{"formula": "LiCa₇Mg₁₆F₄₈", "sg": "C2", "case": "(100) slab", "xc": "DFT (r2SCAN)", "remark": "perhaps lowered by a distortion", "surface energy σ [J/m²]": 0.85}
{"formula": "CsBaAu₃", "sg": "Pmmn", "xc": "DFT (r2SCAN)", "V/N [Å³ per atom]": 30.4}
{"formula": "MgCd₄O₅", "sg": "R-3m", "xc": "r2SCAN+rVV10", "density [g/cm^3]": 7.56, "formation energy with respect to competing phases [meV per atom]": 38, "E_coh [eV/atom]": 3.76}
{"formula": "LiZnTi₄O₈", "sg": "F-43m", "xc": "DFT (r2SCAN)", "remark": "the magnetic order is undecided", "net magnetic moment μ [Bohr magnetons per atom]": 0.17}
{"formula": "Hf₃CuO", "sg": "Cmcm", "xc": "DFT (r2SCAN)", "B0 [GPa]": 170}
{"formula": "CsCuZrS₃", "sg": "Cmcm", "xc": "hybrid DFT (HSE06)", "calculated energy gap [eV]": 1.52, "expt.": "band gap 1.42 eV (diffuse reflectance)"}
{"formula": "Ba₄TcO₆", "sg": "R-3c", "case": "(11-20) slab, slab: large", "xc": "the study of adsorption in HSE06 (starting from r2SCAN's structures)", "adsorption energy E_ads of H at the HSE06 level [eV]": 0.08}
{"formula": "Tl(IO₃)(SeO₄)", "sg": "P2₁", "xc": "r2SCAN+rVV10", "V/N [Å³ per atom]": 14.8}
{"formula": "Lu₃Y₃NiCuGe₄", "sg": "P2/c", "xc": "DFT (r2SCAN)", "remark": "the magnetic order is undecided", "highest magnetic moment on any atom [μB]": 0.14, "μ_0M_s [T]": 0.07, "absolute DOS spin polarization at EF [%]": 17}
{"formula": "Ga2GeS", "sg": "I-42d", "xc": "DFT (r2SCAN)", "hydrogenic donor binding energy [meV]": 5.1, "donor Bohr radius [angstrom]": 92.0, "effective static dielectric constant seen by a point charge": 15.3}
{"formula": "V₂WCr", "sg": "Fm-3m", "xc": "DFT (r2SCAN)", "G [GPa]": 91, "Young's modulus [GPa]": 231}
{"formula": "ilmenite-type ZnMnO₃", "case": "(0001) slab, on: cation", "xc": "r2SCAN+U", "ΔE_ads(H₂O) at a metal/metalloid cation site [eV]": -0.83, "ΔE_ads(NH₃) at a metal/metalloid cation site [eV]": -1.10, "cation-site adsorption energy of H₂O relative to that of NH₃ [eV]": 0.27}
{"formula": "NbReB₂", "sg": "Amm2", "xc": "DFT (r2SCAN)", "formation energy from the elements [eV/atom]": -0.51}
{"formula": "LiAsTeO₆", "sg": "P4₂nm", "case": "(100) slab", "xc": "HSE06, with the vacuum from r2SCAN+rVV10", "ionization energy (HSE06) [eV]": 9.65, "E_vac − E_CBM (HSE06, most stable face) [eV]": 6.91}
{"formula": "LiNiSn", "sg": "F-43m", "xc": "r2SCAN+rVV10", "calculated energy gap [eV]": 0.00}
{"formula": "Ni₂₇MnO₂₈", "sg": "C2/m", "xc": "r2SCANh", "remark": "the magnetic order is undecided", "net magnetic moment μ [Bohr magnetons per atom]": 0.05}
{"formula": "Zn15PtSn8O32", "sg": "C2/m", "xc": "r2SCANh", "calculated SOC-corrected band gap [eV]": 1.05, "density [g/cm^3]": 6.74, "formation energy with respect to competing phases [meV per atom]": 49}
{"formula": "Ni₁₂Pd₄B", "sg": "Cmcm", "xc": "DFT (r2SCAN)", "G [GPa]": 77, "Young's modulus [GPa]": 204}
{"formula": "VP₂O₆", "sg": "C2/c", "xc": "DFT (r2SCAN)", "average surface energy γ_avg of the Wulff particle [J/m²]": 0.78, "Wulff area ratio A_{hkl}/A_total for the dominant form [%]": 44, "flatness of the equilibrium crystal shape": 1.09, "particle elongation (Gibbs–Wulff construction)": 1.15, "Wulff crystal sphericity": 0.90, "nanoparticle formation energy (size 5 nm) [eV/atom]": -2.292}
{"formula": "Gd₁₆O₂₅", "sg": "R3", "xc": "DFT (r2SCAN)", "density [g/cm^3]": 7.65, "formation energy with respect to competing phases [meV per atom]": 35, "E_coh [eV/atom]": 6.90}
{"formula": "Cs₃Ta₈Te₄Se₆S₆", "sg": "P-6m2", "xc": "DFT (r2SCAN)", "V/N [Å³ per atom]": 28.6}
{"formula": "Cu4Al20TeS31", "sg": "R3m", "xc": "DFT (r2SCAN)", "electronic part of the relative permittivity at the r²SCAN level": 6.25}
{"formula": "Hg₈P₂Se₇", "sg": "P222₁", "xc": "DFT (r2SCAN)", "density [g/cm^3]": 7.69, "E_coh [eV/atom]": 1.84}
{"formula": "TaNbS", "sg": "P4/nmm", "xc": "vdW-DF3-opt2", "V/N [Å³ per atom]": 16.7}